Simulation summary

rhombohedral ZnHgCd2S4 (No. 160), +1% uniaxial deformation along [1-100]; evGW0@r²SCAN; theoretical smallest direct gap 1.537 eV
rhombohedral YKS2 (No. 166), (11-20) biaxial strain, ε = +2%; GAM; theoretical smallest direct gap 3.136 eV
rhombohedral Ga3In2PAs4 (No. 160); HSEsol; theoretical smallest direct gap 0.851 eV; hole mass (harmonic mean over directions) 0.148 m_e
hexagonal AlLuCO (No. 186), with the lattice vectors of ScAlCO; HSE06; theoretical smallest direct gap 3.351 eV
orthorhombic Sn3S2Se (No. 63); TASK; theoretical smallest direct gap 0.509 eV
BeSe (P42/mnm), -1% uniaxial strain along [001]; LDA; theoretical smallest direct gap 3.392 eV [measured: unstrained BeSe (zincblende, F-43m): smallest direct gap 5.5 eV (direct gap at zone centre)]
rhombohedral Ag6SrF8 (No. 148), +1.5% uniaxial deformation along [1-100]; LDA; theoretical smallest direct gap 0.749 eV
delta-gallium selenide (No. 186); RS-DDH; theoretical smallest direct gap 1.897 eV [measured: GaSe (P63mc): band gap 3.0 eV (film, 2 layers, 77 K, scanning tunnelling spectroscopy)]
hexagonal LuCsO2 (No. 194), with the lattice vectors of RbLuO2; PBEsol0; theoretical smallest direct gap 5.148 eV
tetragonal hafnium silicate (No. 113); GW (G₀W₀@HSE06); theoretical smallest direct gap 5.478 eV
cubic PtRb2 (No. 225), with the lattice vectors of K2Pt; TASK; theoretical smallest direct gap 2.835 eV
trigonal IrCuK2H6 (No. 164), +1% equibiaxial strain in (0001), other strain components zero; HSE06; theoretical smallest direct gap 3.231 eV; energy relative to the unstrained cell 0.470 meV/atom; mean in-plane stress, positive in tension 0.499 GPa